diamond cubic Si by hybrid DFT (HSE06) → calculated VBM–CBM gap 1.17 eV [expt.: band gap = 1.12 eV (diamond cubic, 300 K, absorptance spectroscopy with Tauc analysis)]